Computed values

PBEsol run on half-Heusler MgNiSb finished: crystal density = 6.257 g/cm^3, nearest-neighbor distance averaged over all atoms = 2.603 Å, lattice parameter a = 6.013 Å, avg. NN distance at the Ni site (8 neighbors) = 2.603 Å [experiment: a = 6.04 Å]
PBEsol run on delafossite copper indium oxide (space group R3̄m) (remark: without LO-TO splitting) finished: highest phonon wavenumber at q = 0 (without LO–TO splitting) = 660 1/cm [experiment: highest zone-centre phonon = 678 cm⁻¹ (3-layer polytype, powder, Raman)]
PW91 run on TaWTi2 (space group F-43m), on the lattice of TaWMo2 finished: electronic DOS in a window of about ±0.2 eV centered on the Fermi energy = 1.603 states/eV per atom, mean Fermi velocity ⟨vF⟩ = 3.859 10⁵ m/s, spin polarization ratio near the Fermi energy = 0.02 %, largest atomic spin magnetic moment = 0.383 μ_B
LDA run on TiNb2 (space group P-3m1) finished: electronic DOS in a window of about ±0.2 eV centered on the Fermi energy = 1.424 states/eV per atom, mean Fermi velocity ⟨vF⟩ = 2.779 10⁵ m/s